First-principles data

r2SCAN predicts that CeNi4Tl (F-43m) has a formation energy of -0.23 eV/atom. r2SCAN gives ScMgSi (Cmcm) a formation energy of -0.44 eV/atom. PBE predicts that cubic trisodium antimonide has a formation energy of -0.42 eV/atom. As measured, Na3Sb (P63/mmc) has a formation enthalpy of -200 kJ/mol (298 K, thermochemical tables). r2SCAN+U gives Ba3Fe2O5 (Immm) a formation energy of -2.36 eV/atom. r2SCAN predicts that W2CoIr4Ga (P4/mmm) has a formation energy of -0.28 eV/atom. r2SCAN gives MgMn2Ti3O8 (R-3m) a formation energy of -2.86 eV/atom. PBE predicts that TaPt2 (I4/mmm) (spin-unpolarized) has a formation energy of -0.75 eV/atom. r2SCAN+rVV10 gives SnBr2F2 (I4/mmm) a formation energy of -1.72 eV/atom.